PbBi2Se4 (R-3m): theory against experiment

Lattice constant a: calculated: rev-vdW-DF2 4.219 Å | measured: 4.16 Å (electron diffraction)
Band gap: calculated: r2SCAN+rVV10 0.70 eV; HSE06+D3 0.59 eV; rVV10 0.26 eV; vdW-DF-cx 0.25 eV; G0W0 with spin-orbit coupling 0.30 eV; PBE 0.34 eV; HSE06 with spin-orbit coupling 0.00 eV; rev-vdW-DF2 0.29 eV; HSE06 0.90 eV; r2SCAN 0.93 eV | measured: 0.32 eV
Lattice constant c: calculated: rev-vdW-DF2 39.59 Å | measured: 39.2 Å (electron diffraction)